First-principles data

At the derived from diffusion Monte Carlo on cohesion (with LDA's fixed nodes) and from the RPA on formation and cohesion (on r2SCAN's orbitals) level, BaBOF3 (P21/c, #14) shows a RPA underestimation of the cohesive energy of 0.22 eV atom⁻¹.

According to diffusion Monte Carlo on cohesion (with LDA's fixed nodes), Al2O3 (Pbcn) has a DMC cohesive energy of 6.34 eV atom⁻¹. In experiments on Al2O3 (phase not stated), the cohesive energy is 3076 kJ/mol (298.15 K, enthalpy of atomisation at 298 K).

According to r2SCAN+rVV10, Zn3Al2Te6 (R3, #146) has an average volume per atom of 29.8 Å^3/atom.

At the DFT-r2SCAN level, Y2OSe2 (C2/m, #12) shows an average volume per atom of 24.4 Å^3/atom.

At the DFT-r2SCAN level, ScMg4Ni2 (I4/mmm) (no spin) shows a D_calc of 3.56 g/cm^3, a cohesive energy per atom of 2.79 eV atom⁻¹ and a DOS at the Fermi level of 0.741 per eV per atom.

At the DFT (LDA) level, the (20-23) surface of ScAuGe (P63mc, #186) shows a surface energy σ of 1.55 J/m².

At the DFT-HSE06 level, InSiSe3 (P-31m, #162) shows a theoretical E_g of 1.74 eV.

According to DFT-r2SCAN, ScMn3Rh3P4 (P-6m2, #187) has a net spin moment of 0.00 μ_B/atom.

At the r2SCAN+DMFT at 600 K with a fixed double counting, paramagnetic level, TaNiP (Pnma, #62) shows a band gap of the paramagnetic state from DMFT of 0.0 eV, a DMFT mass enhancement of 1.07, a γ per formula unit (DMFT) of 0.7 mJ/(mol K²), a largest instantaneous local magnetic moment along one axis from DMFT of 0.96 Bohr magnetons and a largest long-lived local moment along one axis in paramagnetic DMFT of 0.00 Bohr magnetons.

At the r2SCAN+rVV10 level, stannous telluride (SnTe) (Pnma, #62) shows an enthalpy of formation of -0.28 eV atom⁻¹. In experiments on SnTe (NaCl structure (B1), Fm-3m), the formation enthalpy is -61.2 kJ/mol (298 K).

According to r2SCAN+rVV10, the (11-26) surface of Fe5Ge2 (R-3m, #166) has a workfunction of 4.50 eV.

According to PBEsol+DMFT at 600 K, paramagnetic, iron(II) pyroborate (Fe2B2O5) (P-1, #2) has a largest instantaneous local magnetic moment along one axis from DMFT of 3.89 Bohr magnetons, a largest long-lived local moment along one axis in paramagnetic DMFT of 3.88 Bohr magnetons and a paramagnetic bandgap E_g calculated with DMFT of 3.8 eV. Experiment gives it a band gap of 3.6 eV (absorption edge from diffuse reflectance).

At the DFT-r2SCAN level, Cd2Sn2Sb3N (C2, #5) shows a net spin moment of 0.00 μ_B/atom.

According to DFT-r2SCAN, Ti4Ni2As3 (Amm2, #38) has a D_calc of 6.85 g/cm^3, a decomposition energy (negative if stable) of 23 meV/atom, a cohesive energy per atom of 4.93 eV atom⁻¹ and a DOS at the Fermi level of 0.57 per eV per atom.

At the DFT-r2SCAN level, Eu2Mo2O7 (Fd-3m, #227) shows a bulk modulus B_0 of 171 GPa.

According to r2SCAN+rVV10, K3B6O10Br (R3m, #160) has a D_calc of 2.73 g/cm^3, a decomposition energy (negative if stable) of -12 meV/atom and a cohesive energy per atom of 6.10 eV atom⁻¹.